Computed values

Task: estimate the PET-OMAD-S (machine-learned potential) result for CuGa$_{2}$Te$_{4}$ [P$\bar{4}$2m].
Answer: average volume per atom 28.3 Å3/atom

Q: What does MACE-MPA-0 (machine-learned potential) give for V$_{3}$Fe$_{2}$ [C2/m]?
A: The average volume per atom is 12.1 Å3/atom.

Q: What does rVV10 give for alpha-CF4 [C2/c] (at 6 GPa)?
A: The average volume per atom is 9.8 Å3/atom.
In experiments on CF4 (C2/c) at ambient pressure, the volume is 13.32 Å³/atom (diffraction).

Task: estimate the BEEF-vdW result for TaAu$_{5}$ [P$\bar{6}$2m].
Answer: average volume per atom 18.1 Å3/atom

Q: What does LDA give for TiV2NbO8 [P2/m]?
A: The average volume per atom is 10.1 Å3/atom.

Task: estimate the HSE06 result for Sn$_{2}$PbBi$_{2}$ [I4/mmm].
Answer: average volume per atom 31.4 Å3/atom

Task: estimate the r²SCAN+D3(BJ) result for TiVSn$_{2}$S$_{8}$ [P2/m] (+1% biaxial strain in the (001) plane).
Answer: average volume per atom 21.1 Å3/atom

Q: What does HSE06 give for AgPS [Pnma]?
A: The average volume per atom is 20.9 Å3/atom.

Task: estimate the r2SCAN result for germanium dioxide (GeO$_{2}$) [C2/m].
Answer: average volume per atom 9.8 Å3/atom
When GeO2 (P42/mnm) is measured, the volume is 9.21 Å³/atom (diffraction).

Task: estimate the rSCAN result for rocksalt vanadium nitride [Fm$\bar{3}$m] (at 4 GPa).
Answer: average volume per atom 8.6 Å3/atom
In experiments on VN (Fm-3m) at ambient pressure, the volume is 8.82 Å³/atom (293 K, diffraction).

Task: estimate the SevenNet-0 (machine-learned potential) result for Sr$_{2}$ZrNbO$_{6}$ [I4/m].
Answer: average volume per atom 14.0 Å3/atom

Task: estimate the HSE06 result for MgIn2SeSTe2 [Pc].
Answer: average volume per atom 31.8 Å3/atom

Task: estimate the HSE06+D3(BJ) result for C$_{4}$H$_{10}$O [P1] (at 3 GPa).
Answer: average volume per atom 6.4 Å3/atom
When C4H10O (P1) at ambient pressure is measured, the volume is 7.99 Å³/atom (110 K, diffraction).

Task: estimate the r2SCAN result for Sc$_{3}$SiSe$_{2}$ [C2/m] (Immm order).
Answer: average volume per atom 20.6 Å3/atom

Task: estimate the EAM (force field) result for Pt$_{2}$AuCu$_{2}$Pd$_{3}$ [C2/m].
Answer: average volume per atom 14.2 Å3/atom

Q: What does SevenNet-0 (machine-learned potential) give for HoBi$_{2}$O$_{4}$Cl [P4/mmm]?
A: The average volume per atom is 17.2 Å3/atom.
When it is measured, the volume is 16.46 Å³/atom (diffraction).